Computed values

According to TPSS, BaMg2Pb2 (P4/nmm) (under biaxial strain of +1.5% in the (001) plane) has a density of states within about 0.2 eV of the Fermi level of 0.285 states/eV per atom.

According to r2SCAN, RuCo3Si8 (R-3m) (at p = 6 GPa) has a volume of 12.7 Å³/atom.

At the PBEsol level, Pb2MoO5 (C2/m) (+3% uniaxial strain along [100]) shows an energy relative to the unstrained cell of 2.325 meV/atom and a uniaxial stress, positive in tension of 1.674 GPa.

According to PBE+D3(BJ), K5PH2 (P4/mmm) (remark: without LO-TO splitting) has a top optical phonon of 703 cm-1.

According to MACE-MPA-0 (machine-learned potential), Ni4GeSi3 (R3) (under biaxial strain of +1% in the (0001) plane) has an energy relative to the unstrained cell of 1.626 meV/atom and a mean in-plane stress, positive in tension of 2.196 GPa.

According to PET-MAD-S 1.6 (machine-learned potential), PtSn4 (Ccce) (+3% uniaxial strain along [001], other dimensions held) has an energy relative to the unstrained cell of 6.224 meV/atom and a uniaxial stress, positive in tension of 2.727 GPa.

According to PBE, LaFe4Sn2 (P42/mnm) has an energy of formation of -0.04 eV/atom.

At the LDA level, MgZn2O3 (Cm) (under biaxial strain of +1.5% in the (001) plane) shows a longest distance from Mg to its first shell of neighbours of 1.964 Å and a strain normal to the (001) plane of -1.825 %.

At the r2SCAN level, Ba2SrTi3O9 (Amm2) (-1.5% uniaxial strain along [100]) shows a calculated band gap of 2.54 eV.

According to r2SCAN+D3(BJ), AsI3 (R-3) (at 4 GPa) has a volume of 31.8 Å³/atom. Experimentally, AsI3 (R-3) at ambient pressure has a volume of 40.19 Å³/atom (diffraction).

According to PW91, PtSb (P63/mmc) (at p = 7.5 GPa) has a density of states within about 0.2 eV of the Fermi level of 0.395 states/eV per atom and a mean Fermi velocity of 7.865 10⁵ m/s.

At the r2SCAN level, TiWCN (R3m) (at 3 GPa) shows a volume of 10.0 Å³/atom.

According to rev-vdW-DF2, AlPS4 (P-42c) (under biaxial strain of +1% in the (001) plane) (remark: without LO-TO splitting) has a top optical phonon of 565 cm-1.

According to rSCAN, Ru4CSi3 (R3) has a volume of 12.6 Å³/atom.

According to PBE+U, GdZn2Ge (Pnma) has a largest spin moment on one atom of 6.960 μB.

According to PBEsol, VO2 (Pnma) has a net moment of 0.33 μB/atom.

According to r2SCAN, Nb4CrN5 (I4/mmm) (remark: not the ground state) has a volume of 10.4 Å³/atom.

According to r2SCAN, Si2GeN4 (P1) (+0.5% axial strain in the [010] direction) has a calculated smallest direct gap of 4.372 eV.

According to MACE-MPA-0 (machine-learned potential), CaSnO2S (P4/mmm) has an energy of formation of -1.63 eV/atom.

According to LDA, Al4P3As (Amm2) (under biaxial strain of -1.2% in the (001) plane) has a lowest optical phonon at the zone centre (negative if imaginary) of 78.38 cm⁻¹.

At the WC level, TaCrN2 (Imm2) shows a density of states within about 0.2 eV of the Fermi level of 0.563 states/eV per atom and a mean Fermi velocity of 2.645 10⁵ m/s.

At the Vashishta (force field) level, quartz (SiO2) (P3221) shows a shear modulus (Hill average) of 27.35 GPa, a Young's modulus (Hill average) of 66.31 GPa, an elastic constant C11 of 68.82 GPa, an elastic constant C12 of 19.63 GPa, an elastic constant C13 of 22.95 GPa and an elastic constant C33 of 77.98 GPa. Measurements on it find a shear modulus of 29.47 GPa (quartz, single crystal, AT-cut plate, thickness-shear mode), a Young's modulus of 75.8 GPa (quartz, single crystal, whisker, 2-10 micron), a C11 of 86.74 GPa (alpha quartz, single crystal), a C12 of 6.99 GPa (α-quartz, single crystal, 298 K), a C13 of 11.91 GPa (quartz, trigonal, single crystal, 298 K) and a C33 of 105.3 GPa (α-quartz, single crystal).

At the PBE level, GeGa (I-4m2) shows a density of 6.145 g/cm³, a mean distance to the nearest neighbour of 2.683 Å, a lattice constant a of 5.169 Å, a lattice constant c of 2.879 Å and a mean distance from the Ge site to its 6 nearest neighbours of 2.748 Å.

At the MACE-MPA-0 (machine-learned potential) level, Ba4Zr3SnO12 (P4/mmm) (under biaxial strain of -2% in the (001) plane) shows a lowest optical phonon at the zone centre (negative if imaginary) of 60.49 cm⁻¹.

At the PBE level, ScNbO4 (Cmmm) shows a mean electron mass of 0.87 m_e.

At the LDA level, Pd3Ni3GeSi2 (Pm) (ε = +3% along [100], all other strain components zero) shows a calculated band gap of 0.00 eV.

At the rev-vdW-DF2 level, hexagonal-diamond Ge (+1% axial strain in the [11-20] direction) shows a volume of 24.4 Å³/atom. As measured, unstrained Ge (Fd-3m) has a volume of 22.63 Å³/atom (diffraction).

According to r2SCAN, Sr2HfTiO6 (Pmm2) (under biaxial strain of +3% in the (001) plane, other dimensions fixed) has a mean distance to the nearest neighbour of 2.127 Å, a shortest distance from Sr to its first shell of neighbours of 2.726 Å and a longest distance from Sr to its first shell of neighbours of 3.059 Å.

According to GW (G0W0@PBE), rock-salt CsF (Fm-3m) (+3% biaxial strain in the (001) plane, other dimensions held) has a calculated band gap of 8.07 eV. As measured, unstrained CsF (Fm-3m) has a band gap of 10.0 eV.

According to PBEsol, a two-dimensional (2D) nanosheet of TiSSe (in the unit cell of SnSSe) (remark: doubtful) has an electron affinity of 5.39 eV.

At the PBEsol level, Al4PAs3 (R3m) shows an energy of formation of -0.46 eV/atom.

At the PET-OMAD-S (machine-learned potential) level, BaPbHf2O6 (P4/mmm) (under biaxial strain of -1.6% in the (001) plane) shows a volume of 13.8 Å³/atom.